Sn3Si4Ge7 (R3m), +1% biaxial strain in the (0001) plane
functional: GFN1-xTB (tight binding)
atomic volume: 25.4 Å^3/atom

NaNi2 (Fd-3m)
functional: DFT-PBEsol
remark: doubtful
magnetic moment per atom: 0.08 μ_B/atom

Cs2Zn3GeAs4 (C222)
functional: DFT-PBEsol
density of states within about 0.2 eV of the Fermi energy: 0.129 states/eV per atom

CoPt (Imm2)
functional: DFT-PBEsol
atomic volume: 12.9 Å^3/atom
measured: CoPt (P4/mmm): volume 13.34 Å³/atom (diffraction)

GeSe2 (I-42d), +1.5% uniaxial strain along [001]
functional: DFT-PBE
lowest zone-center optical phonon frequency (negative if imaginary): 46.77 cm⁻¹

Mo4Cr2InO17 (P-3m1)
functional: PBE+U
formation energy from the elements: -1.86 eV/atom

antifluorite Li2S, +3.6% biaxial strain in the (110) plane, other dimensions held
functional: DFT-PBE
theoretical smallest valence-to-conduction band gap at the same k-point: 3.824 eV

β-quartz SiO2, +2% biaxial strain in the (0001) plane
functional: DFT-PBE
m_e*: 0.52 mₑ
measured: SiO2 (amorphous): electron mass 0.5 m_e (film, tunnelling effective mass, thermally grown thin oxide, Fowler-Nordheim tunnelling)

Y2CoGa8 (P4/mmm)
functional: SevenNet-0 (machine-learned potential)
atomic volume: 18.3 Å^3/atom

ordered Zr0.25Ti0.75Si0.5Ge0.5 (Pmm2), at 16 GPa
functional: DFT-PBE
atomic volume: 14.6 Å^3/atom

In3AlPAs3 (Pm)
functional: DFT-PBE
lowest zone-center optical phonon frequency (negative if imaginary): 57.29 cm⁻¹

orthorhombic GeS (Pnma)
functional: rVV10
remark: doubtful
m_e*: 0.32 mₑ

tetragonal PbTiO3, -1.6% uniaxial strain along [110]
functional: PET-OMat-S (machine-learned potential)
remark: doubtful: it relaxed to a cell whose proportions differ from the given one's by over 8%
atomic volume: 14.0 Å^3/atom
measured: unstrained PbTiO3 (P4mm): volume 12.62 Å³/atom (298 K, diffraction)

NiCu (P-6m2)
functional: DFT-PBEsol
remark: doubtful
magnetic moment per atom: 0.06 μ_B/atom

CuInO3 (R3m)
functional: CHGNet 0.3.0 (machine-learned potential)
atomic volume: 11.7 Å^3/atom

ZrWN2 (R-3m)
functional: DFT-PBEsol
formation energy from the elements: -1.01 eV/atom